{"compound": "tetragonal Y₅Co₄Cu", "space_group": "P4/mmm", "method": "DFT (PBEsol)", "volume [Å³ per atom]": 18.3}
{"compound": "orthorhombic MoPt", "space_group": "Pmma", "system": "sheared by +1.2% between the [010] and [001] axes", "method": "HISS", "electronic DOS in a window of about ±0.2 eV centered on the Fermi energy [states/eV per atom]": 0.331, "average Fermi velocity [10⁵ m/s]": 6.876, "E_strain [meV/atom]": 1.011, "shear stress [GPa]": 1.827}
{"compound": "cubic tin(II) oxide", "space_group": "P2₁3", "method": "vdW-DF3-opt2", "volume [Å³ per atom]": 18.3, "lab value": "SnO (P4/nmm): volume 18.13 Å³/atom (296 K, diffraction)"}
{"compound": "triclinic CuGeF₆", "space_group": "P-1", "system": "-1.5% equibiaxial strain in (001), other strain components zero", "method": "MS-B86bl", "max. atomic spin moment ms [Bohr magnetons]": 0.807}
{"compound": "hexagonal InHBr₂", "space_group": "P6₃/mmc", "method": "rVV10", "remark": "without LO-TO splitting", "maximum zone-center phonon frequency (no LO-TO splitting) [cm^-1]": 868}
{"compound": "monoclinic TiHfTaGe₆", "space_group": "P2", "method": "r2SCAN meta-GGA", "volume [Å³ per atom]": 16.4}
{"compound": "tetragonal MgLa₂Al", "space_group": "P4/mmm", "method": "DFT (PBEsol)", "bulk resistivity at room temperature [μΩ cm]": 101.1}
{"compound": "rhombohedral CaMgPt₂O₆", "space_group": "R3", "method": "r2SCAN meta-GGA", "formation enthalpy [eV atom⁻¹]": -1.60}
{"compound": "tetragonal Rb₂PdF₅", "space_group": "P4/mmm", "system": "pressurized to 7.5 GPa", "method": "SOGGA", "electronic DOS in a window of about ±0.2 eV centered on the Fermi energy [states/eV per atom]": 0.062}
{"compound": "orthorhombic CaZnGa₂Al", "space_group": "F222", "method": "r2SCAN meta-GGA", "calculated band gap Eg [eV]": 0.00}
{"compound": "cubic YNiSb", "space_group": "F-43m", "system": "biaxially strained by -1.2% in the (001) plane", "method": "DFT (PBEsol)", "E_strain [meV/atom]": 4.609, "average of the two in-plane principal stresses (tension taken as positive) [GPa]": -2.972}
{"compound": "rhombohedral IrRh", "space_group": "R-3m", "method": "r2SCAN meta-GGA", "ρλ perpendicular to the c-axis [10⁻¹⁶ Ω m²]": 3.575, "(ρλ)_c [10⁻¹⁶ Ω m²]": 3.848}